First-principles data

r²SCAN gives Cu3Al2 (#164) an atomic volume of 13.9 Å3/atom.
r²SCAN predicts that Be2B2O5 (#44) has an atomic volume of 7.1 Å3/atom.
optB86b-vdW predicts that α-plumbous oxide has an atomic volume of 20.3 Å3/atom. As measured, it has a volume of 19.63 Å³/atom (78 K, diffraction).
HSE gives ZnGa2TiN4 (#121) an atomic volume of 11.7 Å3/atom.
r²SCAN predicts that AlIr2O6 (P42/mnm) has an atomic volume of 10.0 Å3/atom.
r²SCAN predicts that BaRu4P12 (Im-3) has an atomic volume of 15.8 Å3/atom.
r²SCAN gives ScSbO3 (#62) an atomic volume of 12.8 Å3/atom.
HSE predicts that KMo2O4 (P1) has an atomic volume of 13.4 Å3/atom.
GGA-PBEsol gives ScNbMoC3 (#156) an atomic volume of 11.0 Å3/atom.
HSE predicts that molybdic anhydride (#173) has an atomic volume of 12.3 Å3/atom. When MoO3 (Pnma) is measured, the volume is 12.68 Å³/atom (diffraction).
r²SCAN gives EuTa2O6 (Pnma) an atomic volume of 13.0 Å3/atom. As measured, it has a volume of 13.12 Å³/atom (diffraction).
r²SCAN+rVV10 predicts that NdAlO3 (R-3c) has an atomic volume of 10.5 Å3/atom. Experimentally, it has a volume of 10.69 Å³/atom (diffraction).